{"compound": "orthorhombic InGaSb2", "space_group": "Ima2", "method": "PET-OMAD-S+D3(BJ) (machine-learned potential)", "bulk elastic modulus [GPa]": 50}
{"compound": "tetragonal HfTiN2", "space_group": "P4/mmm", "method": "GGA-PBE", "bulk elastic modulus [GPa]": 270}
{"compound": "trigonal ZrS2 (zirconium(IV) sulfide)", "space_group": "P-3m1", "method": "PBE+D3(BJ)", "bulk elastic modulus [GPa]": 39, "observed": "bulk modulus = 32.7 GPa (powder, synchrotron XRD without pressure medium)"}
{"compound": "delta-tungsten mononitride", "space_group": "P-6m2", "method": "CHGNet 0.3.0 (machine-learned potential)", "bulk elastic modulus [GPa]": 340, "observed": "bulk modulus = 342 GPa (powder, hydrostatic volume compression)"}